Simulation summary

- Pd2 V1 (Immm), uniaxial strain ∥ [001]: -1.6%: r2SCAN volume 14.0 Å³ per atom; vs lab value: unstrained Pd2 V1 (Immm): volume 14.18 Å³/atom (diffraction)
- Al1 Ga1 N1 P1 (R3m), 2 GPa: LDA volume 15.0 Å³ per atom
- SrPbWMoO8 (I-4): LDA (remark: doubtful: it includes the strain energy of another functional's geometry) formation energy -2.55 eV per atom
- As1 Be1 Na1 (P-6m2): M06-2X computed band gap 3.11 eV
- As1 Sn1 (P63/mmc): PBEsol (remark: doubtful: two programs disagree under PBEsol) volume 28.3 Å³ per atom
- Cs1 Ir1 Se2 (R3m): PBEsol bulk modulus 64 GPa
- VPt2Al (Fm-3m), on the lattice of VNi2Al: r2SCAN (remark: doubtful: two programs disagree under PBEsol) magnetic moment 0.58 μB per atom
- Ag2 F5 In1 (Immm): HSE06 computed smallest direct gap 2.804 eV
- GaBP2 (P3m1): PBEsol (remark: doubtful) static dielectric constant 11.2
- ScSi2 (P6/mmm): LDA volume 16.0 Å³ per atom; vs lab value: volume 15.02 Å³/atom (diffraction)
- IrCuAl2 (P-6m2): PBEsol density of states within about 0.2 eV of the Fermi level 0.539 states/eV per atom, mean Fermi velocity 4.971 10⁵ m/s, shear modulus (Hill average) 74.68 GPa, Young's modulus (Hill average) 194.3 GPa, elastic constant C11 255.2 GPa, elastic constant C12 94.97 GPa
- Nb1 S6 Ta2 (Cm): optPBE-vdW density of states within about 0.4 eV of the Fermi level 0.673 states/eV per atom, highest zone-centre vibration of the computed cell 383.0 cm⁻¹, energy of mixing from TaS2 and NbS2 in the R3m structure -1.203 meV/atom